Calculated properties

formula	symmetry	case	method	remark	result	expt.
NbW3S5Te3	Cm, No. 8	-	r²SCAN+D3(BJ)	doubtful	electronic DOS in a window of about ±0.4 eV centered on the Fermi energy 0.236 states/eV per atom	-
(100) ordered W0.5Mo0.5Si2 surface	C2/m, No. 12	15.6 Å film	optB88-vdW	-	work function 4.62 eV	-
BaSn	Cmcm, No. 63	-	GGA-PBE	-	cell parameter a 5.354 Å; b 12.75 Å; lattice constant c 4.725 Å; D_calc 5.272 g/cm³; ⟨d_NN⟩ 3.332 Å; shortest interatomic contact 3.005 Å	a = 5.31, b = 12.485, c = 4.65 Å (on the paper's own axes)
(010) ordered HgS0.5Se0.5 surface	Cm, No. 8	8.5 Å film	GGA-PBE	-	ionization energy 5.51 eV	-
Zr2Co2In	P4/mbm	Na substituting for Zr, 12.5% Na	GGA-PBE	-	cell parameter a 7.134 Å; lattice constant c 3.386 Å; avg. dopant–NN distance (6 neighbors) 2.824 Å; relative variation of the volume per atom 0.761 %	-
MgZn2O3	Cmc21	-	SevenNet-0 (machine-learned potential)	-	formation energy per atom -1.87 eV per atom	-
AlB3P2As2	R3m, No. 160	-	DFT-LDA	without LO-TO splitting	highest phonon wavenumber at q = 0 (without LO–TO splitting) 757 1/cm	-
ferric chloride	P312, No. 149	freestanding sheet, 2 layers	rev-vdW-DF2	-	⟨d_NN⟩ 2.385 Å; thickness between the outermost atoms 8.548 Å; avg. interlayer spacing 5.797 Å	-
ordered Ta0.5Nb0.5Si2	P2, No. 3	Hf_Nb (site 1 of 2), 1 in 6	GGA-PBEsol	-	electronic DOS in a window of about ±0.4 eV centered on the Fermi energy 0.301 states/eV per atom	-
MnNiP2S6	C2	-	GGA-PBEsol	-	maximum spin magnetic moment on a single atom 3.970 Bohr magnetons	-
BiSbTeSe2	-	freestanding sheet	GGA-PBE	-	formation energy per atom -0.25 eV per atom	-
AlInO3	R3c, No. 161	-	GGA-PBE	-	mean high-frequency relative permittivity 4.230; isotropically averaged refractive index n(λ → ∞) 2.057; birefringence n_∥ − n_⊥ relative to the optic axis -0.066	-
PbBr2	Pnma	sheet, 3 layers	HSE06@PBE	-	calculated energy gap 3.42 eV	-
ordered Ta0.5Nb0.5C	R-3m, No. 166	N_C, 1 in 14	r²SCAN+rVV10	-	electronic DOS in a window of about ±0.4 eV centered on the Fermi energy 0.314 states/eV per atom	-
GaAl2N2As	I-4m2, No. 119	-	PET-OMat-S (machine-learned potential)	-	formation energy per atom -0.54 eV per atom	-
(001) ZrSnO4 surface	I41/amd, No. 141	6.9 Å film	LAK	-	work function 6.95 eV	-
EuSn3	P4/mmm	neutral Eu interstitial, 32-atom cell	GGA-PBEsol	-	electronic DOS in a window of about ±0.4 eV centered on the Fermi energy 1.094 states/eV per atom; spin polarization P close to the Fermi level 13.08 %; net magnetic moment of the simulation cell (spin only) 7.06 Bohr magnetons; maximum spin magnetic moment on a single atom 6.729 Bohr magnetons	-
LaIrSi3	I4mm, No. 107	Va_Si^{0} (5-fold site), 45-atom cell, from the pure elements	optB88-vdW	doubtful: it includes the strain energy of another functional's geometry	formation enthalpy 1.93 eV	-
(11-20) ilmenite-type magnesium metagermanate surface	-	7.4 Å film	DFT-LDA	-	surface formation energy 1.75 J m⁻²	-
NaSn5	P-421m, No. 113	Cd_Na, 1 in 4	DFT-LDA	doubtful: it includes the strain energy of another functional's geometry	substitution energy E_sub 1.32 eV	-
InGaZnO4	R3m	-	GGA-PBE	-	cell parameter a 3.361 Å; lattice constant c 26.15 Å	-
(10-10) In6P3SbAs2 surface	P31m, No. 157	6.4 Å film	MACE-MPA-0+D3(BJ) (machine-learned potential)	-	surface formation energy 0.64 J m⁻²	-
(100) B3N2P surface	Imm2, No. 44	6.9 Å film	HSE06@PBE	-	calculated direct band gap 2.772 eV	-
Zr4H7O	P-43m, No. 215	Zr_i^{0}, 24-atom cell	GGA-PBE	-	largest host-atom relaxation distance 0.959 Å	-
(100) FeCo2Ni2 surface	C2/m, No. 12	14.2 Å film	r²SCAN	-	electronic DOS in a window of about ±0.2 eV centered on the Fermi energy 0.913 states/eV per atom; spin polarization P close to the Fermi level -67.94 %; maximum spin magnetic moment on a single atom 2.953 Bohr magnetons	-
ordered ZnS0.75Se0.25	P3m1, No. 156	-	DFT-LDA	-	calculated largest energy gap near the Fermi level 1.618 eV; calculated E_LUMO − E_HOMO 1.618 eV	-
Pb2Si2GeC3	Fmm2, No. 42	-	GGA-PBEsol	-	formation energy per atom 0.75 eV per atom	-
Hg2ZnSeTe2	I-4m2, No. 119	-	PW91	doubtful: it includes the strain energy of another functional's geometry	formation energy per atom -0.29 eV per atom	-
Ruddlesden-Popper Ba2ZrO4	I4/mmm, No. 139	Va_Ba^{0}, 35-atom cell, from the pure elements	DFT-LDA	doubtful: it includes the strain energy of another functional's geometry	formation enthalpy 8.33 eV	-
Ti2Fe3Ga	P63/mmc, No. 194	-	r²SCAN	doubtful	net magnetic moment μ 0.60 μ_B/atom	-
ScCuTe2	P3m1	(11-20) surface, 4.2 Å film	r²SCAN	-	surface formation energy 0.35 J m⁻²	-
graphite (carbon)	P63/mmc, No. 194	freestanding sheet, 2 layers	rev-vdW-DF2	doubtful	work function 4.44 eV	C (graphene monolayer, P63/mmc): work function = 4.4 eV (monolayer, UPS)